Computed values

MnP-type palladium monogermanide in Pnma, No. 62
functional: PBEsol
lattice parameter along the a axis: 5.708 Å
cell length b: 3.579 Å
cell parameter along the c axis: 6.196 Å
density ρ: 9.394 g cm⁻³
average distance from each atom to its closest neighbor: 2.483 Å
min. internuclear distance: 2.483 Å
experiment: a = 5.8, b = 3.5 Å (powder, X-ray diffraction, on the paper's own axes)